Hg1 Se2 Te2 Zn3 (P3m1), uniaxial [11-20] strain of +3%, laterally clamped | r2SCAN meta-GGA | lowest optical phonon frequency at Γ (imaginary shown as negative): 22.66 cm⁻¹
C1 Ge4 Si3 (Pm), ε_biax = -2.4% in the (100) plane | optB88-vdW | density of states N(E) averaged over approximately EF ± 0.2 eV: 0.137 states/eV per atom
silver bismuthate (C2/m) | r2SCAN meta-GGA | volume: 15.3 Å^3/atom [experiment: AgBiO3 (R-3): volume 14.81 Å³/atom (diffraction)]
Ta4CoP (I422) | GGA-PBEsol (remark: without LO-TO splitting) | top zone-centre optical mode: 398 cm⁻¹